Q: What does HSEsol give for LiB in P63/mmc, #194?
A: The theoretical band gap is 0.00 eV.

Q: What does HSE06 give for InNi2Sc in Immm, #71?
A: The theoretical band gap is 0.00 eV.

Q: What does HSE06 give for ilmenite-type NbNaO3 (-1% (0001) biaxial strain)?
A: The theoretical band gap is 5.71 eV.
Experiment gives unstrained NbNaO3 (Pbcm) a band gap of 3.4 eV (approximate typical value).

Q: What does HSE06 give for LaZn2Ca in Fm-3m, #225?
A: The theoretical band gap is 0.00 eV.

Task: estimate the HSE06 result for Sr2HfS4 in Pbam.
Answer: theoretical band gap 2.42 eV

Q: What does vdW-DF2 give for AlAuSe2 in P42/m, #84?
A: The theoretical band gap is 2.51 eV.

Q: What does r2SCAN give for Na2Se5 in C2/m, #12 (at the lattice parameters of Na2Te5)?
A: The theoretical band gap is 0.42 eV.

Task: estimate the QSGW result for AgMgRbTe2 in I-4m2, #119.
Answer: theoretical band gap 3.08 eV

Q: What does HSE06+D3(BJ) give for TeOF2 in P1, #1?
A: The theoretical band gap is 4.74 eV.

Q: What does PBEsol give for CdMgSTe in R3m, #160?
A: The theoretical band gap is 0.77 eV.

Task: estimate the rVV10 result for Au2Br3Cl in Pm, #6 (pressurized to 4 GPa).
Answer: theoretical band gap 0.00 eV

Task: estimate the WC result for MoAl2Ba3O9 in P-3m1, #164.
Answer: theoretical band gap 1.93 eV

Task: estimate the r2SCAN result for CoPt2Ni in P2/m (+2.4% biaxial strain in the (001) plane).
Answer: theoretical band gap 0.00 eV

Q: What does mBEEF give for V2ZrC in Cmcm, #63?
A: The theoretical band gap is 0.00 eV.

Q: What does DD-r2SCANH give for ZnO2 in Pa-3, #205 ((001) plane strained biaxially by -4.5%, remaining dimensions unchanged)?
A: The theoretical band gap is 5.93 eV.
Experimentally, ZnO2 (Pa-3) has a band gap of 4.6 eV (nanostructure, optical absorption).

Q: What does LDA give for InCl in Cmcm, #63?
A: The theoretical band gap is 0.50 eV.